Calculated properties

formula; symmetry; case; measured; functional; remark; result
W2SiGe; P2/m; on the lattice of Ti2SiGe; -; LDA+SOC; doubtful: a control may not isolate what it is meant to, or may not be quite as described; "density of states within about 0.2 eV of the Fermi level 0.856 states/eV per atom; mean Fermi velocity 4.007 10⁵ m/s"
niobium subnitride (Nb₂N); Pnnm; -; -; r2SCAN; -; "electron-phonon coupling constant λ 0.552; electrons' mean free path at 300 K 5.128 nm"
BaRu₂O₆; P-31m; -; -; LAK; -; volume 15 Å³/atom
titanium(IV) oxide (TiO₂); R3m; in the MoO₂ lattice; unstrained TiO2 (anatase, I41/amd): smallest direct gap 3.98 eV (experiment quoted from earlier work); HSE06+D3(BJ); -; computed smallest direct gap 2.876 eV
Sn₃Pb₂Si₃; P3m1; under biaxial strain of +1% in the (10-10) plane; -; r2SCAN; -; volume 31 Å³/atom
Mg2Hg4Se5S; Cm; -; -; PBEsol; -; volume 27 Å³/atom
MgPb₂SnS₄; P2/m; uniaxial strain ∥ [100]: +2.4%; -; PET-OMat-S (machine-learned potential); -; lowest optical phonon at the zone centre (negative if imaginary) 12.61 cm⁻¹
ZnAt₂; P-3m1; -; -; DD-r²SCANH; -; computed band gap 2.6 eV
Co2ZnGe2; P-3m1; -; -; HSE06; -; lowest optical phonon at the zone centre (negative if imaginary) 140.7 cm⁻¹
YZr₂Al₆; P6/mmm; -; -; MACE-MPA-0 (machine-learned potential); -; bulk modulus 95 GPa
WRh₅; P-62m; -; -; HISS; -; computed band gap 0.0 eV
AgCuO₂; Pmmm; -; AgCuO2 (R-3m): volume 12.39 Å³/atom (diffraction); MACE-MPA-0 (machine-learned potential); -; volume 13 Å³/atom
Ca₄GeSe₅; I4; -; -; vdW-DF2; -; volume 28 Å³/atom
Ti₃MoCuNi; I4/mmm; under biaxial strain of +1% in the (110) plane; -; HSE06; -; "density of states within about 0.4 eV of the Fermi level 0.782 states/eV per atom; energy relative to the unstrained cell 1.703 meV/atom; mean in-plane stress, positive in tension 1.855 GPa"
Ag5Sn; R32; -; -; r2SCAN; without LO-TO splitting; top optical phonon 155 cm-1
MgY2Ag; P4mm; -; -; r2SCAN; doubtful; phonon-limited resistivity at 300 K 155 μΩ cm